Calculated properties

Crystal  Symmetry  System  Method  Remark  Result  lab value
CaAl2Te4  Cccm  Se substituting for Te (site 2 of 2), 1 in 16  HSE06  -  calculated largest energy gap near the Fermi level 2.172 eV; calculated energy of the lowest unoccupied state relative to the highest occupied state 2.172 eV  -
ordered In0.75Ga0.25P  P-4m2  -  HSE06  -  calculated largest energy gap near the Fermi level 1.550 eV; calculated energy of the lowest unoccupied state relative to the highest occupied state 1.550 eV  In0.75Ga0.25P (P63mc): band gap 1.6 eV (nanostructure, 10 K, photoluminescence assigned to band-to-band emission)
Na4Au2AsSb  Amm2  -  HSE06  -  calculated largest energy gap near the Fermi level 0.725 eV; calculated energy of the lowest unoccupied state relative to the highest occupied state 0.725 eV  -
3R-silver indium oxide  -  Ta atom occupying an In lattice site, 1 in 7  HSE06  -  calculated largest energy gap near the Fermi level 1.388 eV; calculated energy of the lowest unoccupied state relative to the highest occupied state 0.000 eV  undoped AgInO2 (R-3m): optical gap 1.9 eV (optical onset)
ordered Cd0.5Zn0.5S  Pm  Se atom occupying a S lattice site (site 4 of 8), 1 in 16  TPSSh  -  calculated largest energy gap near the Fermi level 2.121 eV; calculated energy of the lowest unoccupied state relative to the highest occupied state 2.121 eV  -
AlIn2As3  P63mc  -  DD-RSH-CAM  -  calculated largest energy gap near the Fermi level 1.039 eV; calculated energy of the lowest unoccupied state relative to the highest occupied state 1.039 eV  -
chalcopyrite silver indium disulfide  I-42d  -  r2SCANh  -  calculated largest energy gap near the Fermi level 1.410 eV; calculated energy of the lowest unoccupied state relative to the highest occupied state 1.410 eV  band gap 1.87 eV (tetragonal chalcopyrite)
Ga2Zn3Si3N8  Cmm2  Al atom occupying a Zn lattice site (4-fold site), 1 in 6  HSE06  -  calculated largest energy gap near the Fermi level 1.676 eV; calculated energy of the lowest unoccupied state relative to the highest occupied state 0.000 eV  -
Ta2VO6  P42/mnm  Sn substituting for V, 1 in 4  SCAN0  not the ground state  calculated largest energy gap near the Fermi level 1.847 eV; calculated energy of the lowest unoccupied state relative to the highest occupied state 1.847 eV; net magnetic moment of the simulation cell (spin only) 9 μ_B; maximum local spin moment 2.608 μ_B  -
ZnCuP2O7  C2  neutral interstitial Cu, 33-atom cell  r2SCAN+D4  -  calculated largest energy gap near the Fermi level 1.946 eV; calculated energy of the lowest unoccupied state relative to the highest occupied state 0.000 eV  -
Pb3Se2Te  P2/m  -  HSEsol  -  calculated largest energy gap near the Fermi level 0.545 eV; calculated energy of the lowest unoccupied state relative to the highest occupied state 0.545 eV  -
Pb3TeO4I2  C2  neutral missing Pb atom (site 3 of 3), 30-atom cell  LDA  -  calculated largest energy gap near the Fermi level 1.930 eV; calculated energy of the lowest unoccupied state relative to the highest occupied state 0.000 eV  -
Cu2ZnSnS4  I-4  Pb substituting for Zn, 1 in 4  DD-RSH-CAM  -  calculated largest energy gap near the Fermi level 0.944 eV; calculated energy of the lowest unoccupied state relative to the highest occupied state 0.944 eV  -
NaAuO2 (sodium aurate)  P21/m  -  PBE0@PBE  -  calculated largest energy gap near the Fermi level 3.643 eV; calculated energy of the lowest unoccupied state relative to the highest occupied state 3.643 eV  -
PtS (platinous sulfide)  P42/m  W atom occupying a Pt lattice site (site 3 of 3), 1 in 16  DSH  doubtful  calculated largest energy gap near the Fermi level 0.319 eV  undoped PtS (P42/mmc): band gap 0.64 eV (thermal gap)
RbCrSe2  R-3m  neutral Rb interstitial, 28-atom cell  r2SCAN  -  calculated largest energy gap near the Fermi level 1.300 eV; calculated energy of the lowest unoccupied state relative to the highest occupied state 0.000 eV  -
Zn2Cd5STe6  P1  neutral interstitial S, 28-atom cell  DD-RSH-CAM  -  calculated largest energy gap near the Fermi level 1.482 eV; calculated energy of the lowest unoccupied state relative to the highest occupied state 1.482 eV  -
Sr2B2S5  P1  Sb atom occupying a S lattice site (site 5 of 5), 1 in 20  sX-LDA  -  calculated largest energy gap near the Fermi level 1.189 eV; calculated energy of the lowest unoccupied state relative to the highest occupied state 1.189 eV; net magnetic moment of the simulation cell (spin only) 1 μ_B; maximum local spin moment 0.579 μ_B  -
BeMgSi2P4  I-4  Ga atom occupying a Si lattice site (site 1 of 2), 1 in 10  HSE06  doubtful: the cells may be in different spin or electronic states, so their differences needn't come from the stated change  calculated largest energy gap near the Fermi level 1.884 eV  -
KRb2TeH  P4/mmm  -  HSE06  -  calculated largest energy gap near the Fermi level 3.210 eV; calculated energy of the lowest unoccupied state relative to the highest occupied state 3.210 eV  -
ordered Cd0.6Hg0.4Te  Cm  -  r2SCAN0+SOC  -  calculated largest energy gap near the Fermi level 1.343 eV; calculated energy of the lowest unoccupied state relative to the highest occupied state 1.343 eV  -
Hg4Cd2Se3Te3  Cm  In atom occupying a Hg lattice site (next to 2 Se and 2 Te), 1 in 12  HSE06  -  calculated largest energy gap near the Fermi level 0.229 eV; calculated energy of the lowest unoccupied state relative to the highest occupied state 0.000 eV  -
Al2GaP3  P63mc  Sb atom occupying a P lattice site (next to 4 Al), 1 in 18  MN12-SX  -  calculated largest energy gap near the Fermi level 1.974 eV; calculated energy of the lowest unoccupied state relative to the highest occupied state 1.974 eV  -
Cd3AsCl2Br  Pm  Te atom occupying a Cl lattice site (2-fold site), 1 in 8  HSEsol  -  calculated largest energy gap near the Fermi level 0.867 eV; calculated energy of the lowest unoccupied state relative to the highest occupied state 0.654 eV; net magnetic moment of the simulation cell (spin only) 1 μ_B; maximum local spin moment 0.637 μ_B  -
double perovskite Sr2AlTaO6  Fm-3m  S substituting for O, 1 in 24  SCAN0  -  calculated largest energy gap near the Fermi level 5.567 eV; calculated energy of the lowest unoccupied state relative to the highest occupied state 5.567 eV  -
BaAlSnH  P3m1  neutral Ba vacancy, 36-atom cell  HSE06  doubtful: the moment doesn't fit the electron count, so bands are partly filled on this k-mesh  calculated largest energy gap near the Fermi level 0.848 eV; calculated energy of the lowest unoccupied state relative to the highest occupied state 0.000 eV; net magnetic moment of the simulation cell (spin only) 1.5 μ_B; maximum local spin moment 0.166 μ_B  -
Cs2CO3  P21/c  -  DD-r2SCANH  -  calculated largest energy gap near the Fermi level 7.367 eV; calculated energy of the lowest unoccupied state relative to the highest occupied state 7.367 eV  -
Be2CsI5  C2  S atom occupying an I lattice site (site 1 of 3), 1 in 20  r2SCAN+D3(BJ)-ATM  -  calculated largest energy gap near the Fermi level 4.013 eV; calculated energy of the lowest unoccupied state relative to the highest occupied state 0.648 eV  -
As2SSe2  C2/m  Cl atom occupying a Se lattice site (3-fold site), 1 in 12  M08-HX  doubtful: a hybrid seldom loses a moment, so this one has probably kept a false state from its start  calculated largest energy gap near the Fermi level 2.022 eV; calculated energy of the lowest unoccupied state relative to the highest occupied state 0.000 eV; net magnetic moment of the simulation cell (spin only) 0.000 μ_B; maximum local spin moment 0.000 μ_B  undoped As2SSe2 (amorphous): optical gap 1.62 eV (298 K, glass; edge at 15% transmission, 0.178 cm thick (absorption about 8 cm-1), optical transmission)
K2UO4 (potassium monouranate)  I4/mmm  neutral missing U atom, 35-atom cell  PBEsol+SOC  doubtful: the moment doesn't fit the electron count, so bands are partly filled on this k-mesh  calculated largest energy gap near the Fermi level 1.039 eV; calculated energy of the lowest unoccupied state relative to the highest occupied state 0.000 eV  -
InSiTe3  -  P atom occupying a Si lattice site in a sheet, 1 in 6  HSE06  -  calculated largest energy gap near the Fermi level 1.265 eV; calculated energy of the lowest unoccupied state relative to the highest occupied state 0.000 eV  -
GaCoTaLi  F-43m  Mo atom occupying a Ta lattice site, 1 in 8  MS-PBEl  -  calculated largest energy gap near the Fermi level 0.884 eV; calculated energy of the lowest unoccupied state relative to the highest occupied state 0.000 eV  -